* rhombohedral AgLiCl2 (R3m), (11-20) surface plane, film thickness 4.0 Å: DFT (r2SCAN) ionization potential (IP) 6.56 eV
* InGaNAs (P3m1), (11-20) surface, 7.2 Å film: RPBE ionization potential (IP) 4.53 eV
* maslovite (BiPtTe), (001) surface plane, film thickness 6.8 Å: DFT (PBE) ionization potential (IP) 4.53 eV
* ilmenite-type SnCaO3, (0001) surface plane, film thickness 20.3 Å: DFT (PBEsol) ionization potential (IP) 4.38 eV; vs expt.: SnCaO3 (Pnma): ionisation energy = 8.305 eV (film, 12 nm, in situ UPS)
* As2Se2S, sheet: DFT (PBE) ionization potential (IP) 5.28 eV
* PtAsBr (P3m1), sheet, 2 layers: DFT (PBEsol) (remark: doubtful) ionization potential (IP) 4.48 eV
* ScCu3In2O6 (C2/m), (010) surface, 4.9 Å film: PBE+U ionization potential (IP) 4.59 eV
* rhombohedral BiSbSe3 (R3m), 2D sheet, 2 ML: PBE+D3(BJ) (remark: doubtful) ionization potential (IP) 5.40 eV